Compound; Space group; System; Functional; Remark; Result; expt.
TlAsI4; Cmmm; on the lattice of TlSbI4; PBEsol; -; lowest Γ-point phonon frequency excluding acoustic modes (imaginary reported as negative) -59.73 cm-1; -
Sn2GeSiO8; I-4; -; PBE; -; "density 6.184 g/cm³; mean distance to the closest neighbouring atom 1.791 Å; lattice parameter a 4.775 Å; c-axis length 10.98 Å; mean distance d_avg of the 8 nearest atoms from the Sn site 2.234 Å"; -
Ba2CdHgSe4; Pmn21; -; HSE06@PBE; -; calculated direct band gap 1.803 eV; -
Sc2O2Se; I4/mmm; at 5 GPa; mBJ; -; calculated energy gap 2.1 eV; -
monoclinic Nb6C5; -; +3% (010) biaxial strain; PET-OMat-S (machine-learned potential); -; "ΔE vs. the undeformed cell 30.21 meV/atom; half-trace of the in-plane stress tensor (compression negative) 12.37 GPa"; -
MoSTe; -; ultrathin sheet, biaxial in-plane strain ε = +1%; Stillinger-Weber (force field); -; lowest Γ-point phonon frequency excluding acoustic modes (imaginary reported as negative) 157.2 cm-1; -
GeSi3; R3m; -; PBEsol; without LO-TO splitting; highest optical phonon frequency at Γ 491 cm-1; Si0.75Ge0.25 (diamond-type random alloy, Fd-3m): highest zone-centre phonon 502 cm⁻¹ (film, 300 K, Raman scattering)
Ba2Ta2O7; Fd-3m; -; MACE-MPA-0+D3(BJ) (machine-learned potential); -; volume 15 Å^3/atom; -
W2S3Te; Imm2; +1% uniaxial strain along [100], other dimensions held; PBE+D3(BJ); -; "mh* (harmonic average over directions) 2.098 m₀; ΔE vs. the undeformed cell 1.187 meV/atom; tension-positive uniaxial stress 2.073 GPa"; -
GaSb; -; at 3 GPa; PBE0@PBE; -; calculated direct band gap 1.816 eV; GaSb (sphalerite, F-43m) at ambient pressure: band gap 0.72 eV (at Γ)
SnSiO4; P2; fixed TiSiO4 cell; r2SCAN0; -; calculated direct band gap 5.702 eV; -
Mg3Cu2O4Cl2; I4/mmm; at 6 GPa; r2SCAN; -; "lattice parameter a 3.718 Å; c-axis length 18.63 Å; density 4.320 g/cm³; mean distance to the closest neighbouring atom 2.115 Å; shortest bond length from Mg to its first coordination sphere 2.288 Å; d_max from Mg to its first coordination shell 2.339 Å"; -
In2GaAl3P2N4; P1; +1.2% (001) biaxial strain; PBE; -; CBM effective mass 0.15 m₀; -
Zn2SeTe; P3m1; +2% (0001) biaxial strain; PET-OMat-S+D3(BJ) (machine-learned potential); -; volume 26 Å^3/atom; -
BaK2S2; P-3m1; uniaxially strained by -0.5% along [11-20]; PBEsol; -; volume 32 Å^3/atom; -
Sr2SeSO2; Cc; -; vdW-DF-C09; doubtful: the cells may differ in a second way, such as a distortion that only some of them made, so their differences needn't come from the stated change; calculated energy gap 1.2 eV; -
InS; Fm-3m; fixed InSe cell; PBE; -; "DOS near EF (about ±0.2 eV) 0.576 states/eV per atom; avg. Fermi velocity vF 6.705 10⁵ m/s; elastic modulus C11 17.18 GPa; elastic modulus C12 37.40 GPa; elastic modulus C44 19.40 GPa"; -
Li2MgPb; Fm-3m; -; PBE+SOC; -; "DOS near EF (about ±0.2 eV) 0.262 states/eV per atom; avg. Fermi velocity vF 8.006 10⁵ m/s"; -
B2 CoFe; Pm-3m; -; PBEsol; -; magnetic moment 2.3 μB per atom; saturation moment per atom 2.35 μB (CuZn type, 0 K, ordered state)
Ge5Si3; Cm; +4.5% uniaxial deformation along [100], cell otherwise fixed; HSE06@PBE; -; calculated direct band gap 1.061 eV; -
GaAlN2; F-43m; -; HSE06@PBE; -; calculated energy gap 3.8 eV; -
Co2NiSi6; I4/mmm; -1% (001) biaxial strain; PBEsol; -; volume 12 Å^3/atom; -
Ga2SbAs; P3m1; -; PBEsol; without LO-TO splitting; highest optical phonon frequency at Γ 249 cm-1; -
Li7VO6; R3; -; PBE+U; -; largest single-site spin moment (m_max) 0.000 μB; -